Simulation summary

Calculations on monoclinic Cd2O5U (space group C2/c) (+2% isotropic strain within the (001) plane) with HISS+SOC yield a calculated energy band gap of 4.45 eV.
With PET-MAD-S 1.6+D3(BJ) (machine-learned potential), we obtain for triclinic As2S3 (space group P-1) an atomic volume of 24.7 Å³ per atom. In experiments on it, the volume is 24.42 Å³/atom (diffraction).
With revM11, we obtain for rhombohedral B6CaO12Pb2 (space group R-3) (-1.5% isotropic strain within the (0001) plane) a calculated energy band gap of 10.61 eV.
Calculations on tetragonal Ni2Pd9Se (space group P4/mmm) with MACE-MPA-0 (machine-learned potential) yield a formation energy from the elements of 0.02 eV atom⁻¹.
With PET-OMAD-S (machine-learned potential), we obtain for monoclinic C2NbTa (space group C2/m) (remark: without LO-TO splitting) a top zone-centre optical mode of 686 1/cm.
Calculations on cubic BSe (space group Fm-3m) with LAK (remark: doubtful: it includes the strain energy of another functional's geometry) yield a relative energy E_rel (reference: R3m structure) of 1346 meV atom⁻¹.
With r²SCAN+rVV10, we obtain for monoclinic GeO3Pd (space group C2/m) a calculated energy band gap of 0.84 eV.
Calculations on BaLuAgS2Te (space group Cmcm) with HSE06 hybrid DFT yield a calculated energy band gap of 1.55 eV.
Calculations on Nb ([001] axis strained uniaxially by -2%) with BEEF-vdW yield an atomic volume of 18.1 Å³ per atom. Experimentally, unstrained Nb (Im-3m) has a volume of 18.07 Å³/atom (diffraction).
Calculations on Ta3Ti3Ir2 (space group R32) with r2SCAN meta-GGA yield an average DOS within approximately ±0.2 eV of the Fermi level of 0.683 states/eV per atom.
With TASK, we obtain for half-Heusler GePtTi (space group F-43m) a conduction-band effective mass of 0.59 m₀.
Calculations on monoclinic AgAl8IrPt4 (space group P2/m) with SCAN yield an average DOS within approximately ±0.4 eV of the Fermi level of 0.246 states/eV per atom.